{"formula": "HfGeSiN4", "sg": "P21/m", "xc": "PET-MAD-S 1.6 (machine-learned potential)", "volume [Å³ per atom]": 13.0}
{"formula": "CoFe", "sg": "P-3m1", "case": "Ni_Co, under +1.5% of biaxial strain in the (0001) plane, 5.56% Ni", "xc": "DFT (PBEsol)", "remark": "not the ground state; doubtful: the cells may be in different spin or electronic states, so their differences needn't come from the stated change", "lattice constant c [Å]": 7.703, "change in volume per atom [%]": 0.303}
{"formula": "ZrGeSi (0 1 0)", "sg": "Fdd2", "case": "11.4 Å film", "xc": "optB88-vdW", "remark": "doubtful: it includes the strain energy of another functional's geometry", "surface energy [J/m²]": 1.71}
{"formula": "Ru2Pt", "sg": "R32", "xc": "DFT (PBE)", "density of states within about 0.4 eV of the Fermi level [states/eV per atom]": 1.131}
{"formula": "InGa3Al2Sb6", "sg": "P3m1", "case": "Va_Ga[0] (site 2 of 3), 36-atom cell", "xc": "r2SCAN meta-GGA", "remark": "doubtful: the moment doesn't fit the electron count, so bands are partly filled on this k-mesh", "net spin moment of the cell [μB]": 1.684, "largest spin moment on one atom [μB]": 0.139}
{"formula": "Sr2LaTaAs4 (1 0 0)", "sg": "C2/m", "case": "14.3 Å film", "xc": "PET-OMat-S (machine-learned potential)", "surface energy [J/m²]": 0.95}
{"formula": "rhombohedral Bi (11-20)", "case": "4.5 Å film", "xc": "DFT (PBEsol)", "work function [eV]": 4.01, "experimental value": "Bi (R-3m): work function 4.22 eV (relatively uncertain value, photoemission)"}
{"formula": "Al3As2Sb (0 1 0)", "sg": "Imm2", "case": "18.6 Å film", "xc": "HSEsol", "ionization potential [eV]": 5.33}
{"formula": "Ga2Al3As2Sb3", "sg": "Cm", "xc": "DFT (PBE)", "lowest optical phonon at the zone centre (negative if imaginary) [cm⁻¹]": 51.30}
{"formula": "WReO6", "sg": "P4/mmm", "case": "neutral O vacancy (next to 1 Re and 1 W), 32-atom cell", "xc": "r2SCAN meta-GGA", "density of states within about 0.4 eV of the Fermi level [states/eV per atom]": 0.250}
{"formula": "hexagonal CdTe (10-10)", "case": "4.0 Å film", "xc": "r2SCAN meta-GGA", "ionization potential [eV]": 5.56, "experimental value": "CdTe (phase not stated): ionisation energy 5.78 eV (p-type, quoted as hole affinity)"}
{"formula": "diamond cubic Si (1 1 1)", "sg": "Fd-3m", "case": "6.3 Å film, hydrogen-capped", "xc": "DFT-LDA", "electron affinity [eV]": 3.69}
{"formula": "CsMnI3", "sg": "P63/mmc", "xc": "DFT (PBE)", "largest spin moment on one atom [μB]": 4.325, "experimental value": "ordered moment 3.7 μB (for Mn, at a low temperature, by neutron scattering)"}
{"formula": "CsKMnH6", "sg": "F-43m", "case": "Va_Cs[0], 36-atom cell", "xc": "DFT (PBEsol)", "mean outward shift of the defect site's first shell of neighbours [Å]": 0.041, "largest shift of a host atom [Å]": 0.102}
{"formula": "novgorodovaite (CaCH2O3Cl)", "xc": "r2SCAN meta-GGA", "lattice constant a [Å]": 9.808, "lattice constant b [Å]": 7.329, "lattice constant c [Å]": 6.933, "experimental value": "b = 7.38 Å (single crystal, 297 K, single-crystal X-ray diffraction, on the paper's own axes)"}
{"formula": "PdAu (11-20)", "sg": "R-3m", "case": "9.8 Å film", "xc": "DFT-LDA", "remark": "doubtful", "density of states within about 0.2 eV of the Fermi level [states/eV per atom]": 0.812}
{"formula": "2H-WTe2", "sg": "P63/mmc", "case": "sheet, 4 layers", "xc": "MS2", "hole mass (harmonic mean over directions) [m_e]": 0.393}
{"formula": "Ba2SrHf2TiO9", "sg": "Cmmm", "xc": "r2SCAN meta-GGA", "mean distance from Hf to its 6 nearest neighbours [Å]": 2.069}
{"formula": "InGaNAs", "sg": "P3m1", "case": "(11-20) surface, 7.4 Å film", "xc": "PBE+D3", "remark": "doubtful: it includes the strain energy of another functional's geometry", "surface energy [J/m²]": 0.08}
{"formula": "CoCuO4 (1 0 0)", "sg": "Cmmm", "case": "9.1 Å film", "xc": "DFT (PBEsol)", "remark": "doubtful", "net magnetic moment [μB per atom]": 0.28}
{"formula": "InS", "sg": "C2/m", "case": "2D slab, 2 layers", "xc": "PBEsol+D3", "ionization potential [eV]": 5.78}
{"formula": "β-Si3N4", "case": "Ga_Si, 1 in 12", "xc": "DFT-LDA", "substitution energy [eV]": 3.63}
{"formula": "LaSiGeTaO8 (1 0 0)", "sg": "I-4m2", "case": "3.5 Å film", "xc": "HSE06@PBE", "calculated band gap [eV]": 3.93}
{"formula": "TiSi2", "case": "(001)-cut slab, about 11 Å thick", "xc": "DFT (PBEsol)", "lattice constant a [Å]": 4.764, "lattice constant b [Å]": 8.179, "mean distance to the nearest neighbour [Å]": 2.515, "height between the outermost atoms [Å]": 8.529}
{"formula": "HfSn3O8", "sg": "Pmmm", "case": "Ga_Sn (site 2 of 3), 1 in 6", "xc": "r2SCAN+rVV10", "remark": "doubtful: it includes the strain energy of another functional's geometry", "substitution energy [eV]": 2.04}
{"formula": "PtS (1 0 1)", "sg": "P42/mmc", "case": "12.1 Å film", "xc": "GLLB-SC", "calculated band gap [eV]": 1.17, "experimental value": "bulk PtS (P42/mmc): optical gap 0.8 eV (298 K)"}
{"formula": "Au2BrCl", "sg": "I41md", "xc": "DFT (PBEsol)", "mean electronic relative permittivity": 5.729, "long-wavelength refractive index (mean over directions)": 2.393}
{"formula": "HfTiN2 (1 1 0)", "sg": "P4/mmm", "case": "10.9 Å film", "xc": "DFT (PBEsol)", "mean distance to the nearest neighbour [Å]": 2.132, "distance between the film's outermost nuclei [Å]": 8.850, "shortest distance between two atoms [Å]": 2.034}
{"formula": "Nb6AlSb", "sg": "Pm-3", "xc": "DFT (PBE)", "lattice constant a [Å]": 5.252}
{"formula": "InCu3O2", "sg": "R-3m", "xc": "RPBE", "density of states within about 0.2 eV of the Fermi level [states/eV per atom]": 0.050}
{"formula": "WMoGeSi3", "sg": "Amm2", "case": "Va_W[0], 36-atom cell, from the pure elements", "xc": "DFT (PBE)", "formation energy [eV]": 2.81}
{"formula": "Mn2SbPSe6", "sg": "R3", "case": "sheet, 1 layer", "xc": "DFT (PBEsol)", "remark": "doubtful", "work function [eV]": 4.72}